Simulation summary

TiVGe2Si2 (F222), (110) surface, 8.2 Å film | PBEsol | density of states within about 0.2 eV of the Fermi level: 0.743 states/eV per atom
GeC5 (No. 156), (11-20) face, t_film = 5.5 Å | HSE03 (remark: doubtful: the gap is so narrow that the bands may be crossed or inverted) | calculated band gap: 0.13 eV
Ta2WMo (No. 71), (010) face, t_film = 9.2 Å | r²SCAN | calculated band gap: 0.00 eV
HfTiSi4 (Amm2), neutral Ti-on-Hf antisite, 30-atom cell, from the pure elements | PBEsol | defect formation energy: 0.09 eV
TaSSe (P21/m), sheet, 2 layers | PBE+D3(BJ) | work function: 4.88 eV
PdTa2TeS2Se3, nanosheet | r²SCAN (remark: doubtful: it includes the strain energy of another functional's geometry) | energy of formation: -0.77 eV per atom
Pb5S4Se (No. 166) | r²SCAN (remark: doubtful) | hole mass (harmonic mean over directions): 0.129 m_e
GeSi3 (No. 156), neutral Ge-on-Si antisite defect (GeSi) (next to 1 Ge and 3 Si), 36-atom supercell at -1.5% equibiaxial strain parallel to (0001), Si-rich growth conditions | PBE | defect formation energy: -0.08 eV
rutile-type SiO2, (110) face, t_film = 9.0 Å | PBE | surface energy: 1.14 J/m² [experiment: SiO2 (phase not stated): mean surface energy = 0.3 J/m²]
AuCu I | PET-MAD-S 1.6 (machine-learned potential) | energy of formation: -0.05 eV per atom [experiment: formation enthalpy = -18 kJ/mol (at 320 K, by liquid tin solution calorimetry)]
TaTiAl6 (No. 187), neutral Ta-on-Al antisite defect (TaAl) (site 1 of 2), 24 atoms per supercell, pure elements as reference | PBE (remark: doubtful: it includes the strain energy of another functional's geometry) | defect formation energy: 0.15 eV
alpha-Ga, (010) face, t_film = 11.5 Å | PBEsol | mean distance to the nearest neighbour: 2.598 Å | distance between the film's outermost nuclei: 9.514 Å | shortest distance between two atoms: 2.548 Å